DFT results

trigonal MgCo7O8 (magnesium cobalt oxide) (space group P3m1), +0.75% uniaxial strain along [0001]
functional: PBE
remark: not the ground state
maximum local spin moment: 2.553 Bohr magnetons
strain energy: 0.286 meV/atom
uniaxial tensile stress (negative in compression): 1.073 GPa

rhombohedral CaSnF4 (calcium tin fluoride) (space group R-3m)
functional: HSE06@PBE
calculated Eg^dir: 4.987 eV

monoclinic Y4O3S3 (space group P2/m)
functional: PBEsol
remark: doubtful
hole effective mass (harmonic mean over directions): 0.426 mₑ

wurtzite GaN
functional: PBEsol
frequency of the lowest Γ-point optical mode (negative values denote imaginary frequencies): 137.9 cm-1
one-third of the trace of the high-frequency dielectric tensor: 5.847
experiment: electronic permittivity 5.35 (wurtzite, high-frequency)

hexagonal LaMn3Si2 (lanthanum manganese silicide) (space group P6/mmm), no spin
functional: PBE
remark: doubtful: it includes the strain energy of another functional's geometry
energy difference ΔE with respect to the ferromagnetically initialised state: 262.5 meV per Mn atom

tetragonal intermetallic TiZrCu (space group I4mm)
functional: PBEsol
calculated density: 6.703 g/cm3
average distance from each atom to its closest neighbor: 2.699 angstrom
lattice parameter a: 3.051 angstrom
cell length c: 10.79 angstrom
mean Ti-site bond distance (CN = 13): 2.907 angstrom

trigonal intermetallic Au3In2 (space group P-3m1), +2.4% biaxial strain in the (0001) plane
functional: PET-MAD-S 1.6 (machine-learned potential)
volume per atom: 21.9 Å³/atom

triclinic Be4La2YScO10 (space group P1), -1% uniaxial strain along [001]
functional: PBEsol
volume per atom: 10.6 Å³/atom

trigonal Ge2Si (space group P3m1)
functional: PET-OMat-S (machine-learned potential)
volume per atom: 22.6 Å³/atom

Mo2SSe3, 2D sheet
functional: r2SCAN
calculated Eg^dir: 1.593 eV

2H-GaP
functional: GW (G₀W₀@LDA)
calculated Eg^dir: 2.139 eV
experiment: GaP (P63mc): band gap 2.19 eV (nanostructure, film, 10 K, photoluminescence excitation)

orthorhombic CdHgSeTe (space group Pmm2)
functional: PET-OMat-S+D3(BJ) (machine-learned potential)
frequency of the lowest Γ-point optical mode (negative values denote imaginary frequencies): 15.70 cm-1

hexagonal BN (space group P-6m2), +3% biaxial strain in the (0001) plane
functional: rev-vdW-DF2
frequency of the lowest Γ-point optical mode (negative values denote imaginary frequencies): 58.81 cm-1

cubic AlB3P4 (space group P-43m), +4.5% uniaxial strain along [111]
functional: GW (G₀W₀@PBE)
calculated band-gap energy: 1.27 eV

orthorhombic Ga2BP3 (space group Imm2)
functional: r2SCAN
hole effective mass (harmonic mean over directions): 0.244 mₑ

monoclinic Ge4SSe2Te (space group Pm), +4.5% uniaxial strain along [010]
functional: rev-vdW-DF2
volume per atom: 24.4 Å³/atom

trigonal ZrTaTe4 (zirconium tantalum telluride) (space group P-3m1), +1.5% uniaxial strain along [11-20]
functional: rev-vdW-DF2
volume per atom: 28.3 Å³/atom

monoclinic Nb4AsP3 (space group C2), -3% uniaxial strain along [010]
functional: r2SCAN
remark: doubtful
density of states within about 0.2 eV of the Fermi energy: 0.104 states/eV per atom

cubic intermetallic LuIn3 (space group Pm-3m)
functional: rSCAN
volume per atom: 23.6 Å³/atom
experiment: volume 23.59 Å³/atom (diffraction)

monoclinic intermetallic Au7Cu3 (space group C2), +3% biaxial strain in the (100) plane
functional: WC
remark: doubtful: the k-mesh, or the interpolation on it, may be too coarse
density of states within about 0.2 eV of the Fermi energy: 0.353 states/eV per atom

Mg4CdS5 (space group R3m), on the lattice of Mg4CdSe5
functional: r2SCAN
CBM effective mass: 0.26 mₑ

cinnabar-type CdTe, on the lattice of HgTe
functional: BLYP+D3(BJ)
remark: doubtful
hole effective mass (harmonic mean over directions): 3.094 mₑ
experiment: unstrained CdTe (zincblende, F-43m): hole mass 0.66 m_e

tetragonal LaYAl2O6 (lanthanum yttrium aluminum oxide) (space group P4/mmm)
functional: RPBE
remark: doubtful
hole effective mass (harmonic mean over directions): 0.880 mₑ

orthorhombic Ni10Zn3Si3 (nickel zinc silicide) (space group Amm2), +0.75% biaxial strain in the (010) plane
functional: PBEsol
lattice parameter a: 7.420 angstrom
cell parameter along the b axis: 6.290 angstrom
cell length c: 7.519 angstrom
calculated density: 8.208 g/cm3
average distance from each atom to its closest neighbor: 2.349 angstrom
shortest Ni–neighbor distance in the first coordination shell: 2.280 angstrom

BaSrZrTiO6 (space group Pmm2)
functional: LDA
volume per atom: 13.1 Å³/atom

orthorhombic intermetallic TaW2 (space group Fmmm)
functional: LDA
density of states within about 0.2 eV of the Fermi energy: 0.442 states/eV per atom
Fermi velocity averaged over the Fermi surface: 8.077 10⁵ m/s

orthorhombic intermetallic MoRe (space group Cmm2), at 3 GPa
functional: PBE
volume per atom: 15.3 Å³/atom

LiCuPbN2 (space group P-4m2), at 4 GPa
functional: PBEsol
lattice parameter a: 3.705 angstrom
cell length c: 4.492 angstrom
calculated density: 8.231 g/cm3
average distance from each atom to its closest neighbor: 2.155 angstrom
shortest Li–neighbor distance in the first coordination shell: 2.241 angstrom
longest Li bond length in the first coordination shell: 2.246 angstrom

tetragonal Cd2SeTe (space group P-4m2)
functional: PBEsol
ΔE relative to Pmc21: 0.98 meV/atom

cubic intermetallic La4Rh3 (space group I-43d), +1% biaxial strain in the (110) plane
functional: PBE
calculated band-gap energy: 0.00 eV

hexagonal Mo3InSe3 (molybdenum indium selenide) (space group P63/m), on the lattice of Mo3InTe3
functional: LDA
average distance from each atom to its closest neighbor: 2.714 angstrom
mean Se-site bond distance (CN = 4): 2.646 angstrom

beta-SiBr4
functional: PBEsol+D3(BJ)
calculated band-gap energy: 4.12 eV